Computed values

At the PBEsol level, IrPdGe(100) surface (P4/nmm, No. 129) (5.7 Å thick) shows an average distance from each atom to its closest neighbor of 2.456 angstrom, a distance between the top and bottom atomic planes of the slab of 4.045 angstrom and a shortest interatomic distance d<sub>min</sub> of 2.438 angstrom. According to r2SCAN, ZrTiC<sub>2</sub>(11-20) surface (R-3m, No. 166) (9.6 Å thick) has a workfunction of 3.4 eV. At the PBEsol level, a chlorine-on-sulfur substitution (ClS) in Hf<sub>2</sub>SSe<sub>2</sub>Te (P3m1, No. 156) (+1.2% biaxial strain in the (0001) plane (indexed on the ordered cell), 1 in 4) (remark: doubtful) shows a mean density of states in a window of roughly ±0.4 eV centred on E<sub>F</sub> of 0.263 states/eV per atom. At the r2SCAN level, a neutral interstitial oxygen atom (O<sub>i</sub>) in cubic rubidium hexaiodoplatinate(IV) (36-atom simulation cell, with respect to the elemental phases) (remark: doubtful: it includes the strain energy of another functional's geometry) shows a ΔE<sub>f</sub> of 2.0 eV. According to PET-MAD-S 1.6 (machine-learned potential), Cd<sub>3</sub>Mg<sub>3</sub>Zn<sub>2</sub>S<sub>5</sub>Se<sub>3</sub> (Cm, No. 8) has a V/N of 24 Å^3/atom. According to LDA, the neutral gallium vacancy (VGa) in Nb<sub>3</sub>Ga<sub>2</sub> (P4/mbm, No. 127) (30-atom cell, Ga-rich growth conditions) (remark: doubtful: it includes the strain energy of another functional's geometry) has a ΔE<sub>f</sub> of 3.9 eV. According to PBE, the neutral palladium vacancy (VPd) in Li<sub>2</sub>PdAl (F-43m, No. 216) (32-atom simulation cell, with respect to the elemental phases) has a ΔE<sub>f</sub> of 2.3 eV. At the revPBE level, a neutral hafnium-on-molybdenum antisite (HfMo) in HfMoN<sub>2</sub> (P-6m2, No. 187) (36-atom simulation cell, with respect to the elemental phases) (remark: doubtful: it includes the strain energy of another functional's geometry) shows a ΔE<sub>f</sub> of -3.9 eV. According to PBE, YScIn<sub>2</sub>N<sub>4</sub> (C2/m, No. 12) has a shortest interatomic distance d<sub>min</sub> of 2.301 angstrom. According to HSE06, Sn<sub>2</sub>GeSi(11-20) surface (R3m, No. 160) (4.3-Å-thick slab passivated with hydrogen) has a theoretical lowest direct band-gap energy E<sub>dir</sub> of 2.650 eV. According to r2SCAN, the (010) surface of Sr2PdO3 (Immm) (7.9 Å film) has an ionization potential (IP) of 3.4 eV. According to PBE, Fe<sub>2</sub>GaN(100) surface (P2<sub>1</sub>, No. 4) (12.2 Å thick) (remark: doubtful) has a workfunction of 4.1 eV. At the PBE level, NaAlAsI(110) surface (Fmmm, No. 69) (11.7 Å thick) shows a surface energy per unit area of 0.2 J/m^2. According to PBE, orthorhombic AgCuAs2S2 (Pmn2_1) has a V/N of 22 Å^3/atom. At the PET-OMAD-S (machine-learned potential) level, Hf<sub>3</sub>Zr<sub>3</sub>SiC<sub>2</sub>N<sub>3</sub>(010) surface (Cm, No. 8) (5.0 Å thick) shows a surface energy per unit area of 3.4 J/m^2. At the PBEsol level, ZrSnSiGeO<sub>8</sub> (Pmmm, No. 47) shows a V/N of 11 Å^3/atom. According to LDA, the (001) surface of rock-salt TiN (Fm-3m) (17.0 Å film) (remark: doubtful: it includes the strain energy of another functional's geometry) has a surface energy per unit area of 1.8 J/m^2. According to PBE, SrMgC2O6 (Pmc21) has a transverse wave speed c<sub>T</sub> in a polycrystalline solid of 2.706 km s⁻¹ and a Debye temperature Θ<sub>D</sub> from the average sound velocity of 398.4 K. At the PBEsol level, the (111) surface of Rh (Fm-3m) (10.9 Å film) shows a surface energy per unit area of 2.4 J/m^2. At the SevenNet-0 (machine-learned potential) level, the (0001) surface of CoNi2 (P-3m1) (6.0 Å film) shows a surface energy per unit area of 1.6 J/m^2. According to MACE-MPA-0 (machine-learned potential), Cd<sub>4</sub>TeSe<sub>3</sub> (P-43m, No. 215) has a V/N of 32 Å^3/atom. At the GFN1-xTB (tight binding) level, zinc-blende boron nitride shows a K<sub>0</sub> of 390 GPa. When it is measured, the bulk modulus is 369 GPa (cubic). According to PBE, HfPb<sub>2</sub>Si<sub>3</sub>N<sub>8</sub> (C2, No. 5) (remark: doubtful: it includes the strain energy of another functional's geometry) has an E<sub>f</sub> of -0.2 eV/atom. At the PBEsol level, hexagonal-diamond germanium(11-20) surface (8.0-Å-thick slab passivated with hydrogen) shows an ionization potential (IP) of 4.6 eV. According to PBE, Mg<sub>3</sub>ZnCdO<sub>5</sub> (P2/m, No. 10) (remark: doubtful) has a m<sub>h</sub>* (harmonic average over directions) of 1.162 m₀. According to PBE0@PBE, InGaN<sub>2</sub> (Cm, No. 8) has a theoretical band gap of 2.1 eV. In experiments on In0.5Ga0.5N (alloy, wurtzite, P63mc), the band gap is 1.75 eV (film, 295 K, optical absorption). According to PBE0@PBE, wurtzite gallium monoarsenide(11-20) surface (P6<sub>3</sub>mc, No. 186) (4.1 Å thick) has an E<sub>vac</sub> − E<sub>CBM</sub> of 3.1 eV. Experimentally, GaAs (F-43m) has an electron affinity of 4.07 eV (300 K). According to PBEsol, TiMoN (I4<sub>1</sub>md, No. 109) has a theoretical band gap of 0.0 eV. At the PBE+D3(BJ) level, Pt<sub>5</sub>S<sub>2</sub>Se<sub>8</sub> (P-3m1, No. 164) shows an a of 3.731 angstrom and a lattice parameter c of 23.92 angstrom. At the MACE-MPA-0 (machine-learned potential) level, barium diazenide(010) surface (C2/c, No. 15) (8.7 Å thick) shows a surface energy per unit area of 0.4 J/m^2. At the r2SCAN level, a (0001)-cut slab of Pt<sub>2</sub>Ga<sub>3</sub> (roughly 10 Å in thickness, outermost Ga sites occupied by Ge) shows a workfunction of 4.6 eV. According to r2SCAN, NaLiBi<sub>2</sub>O<sub>6</sub> (R32, No. 155) has a highest Γ-point phonon frequency of the simulation cell of 667.0 cm⁻¹.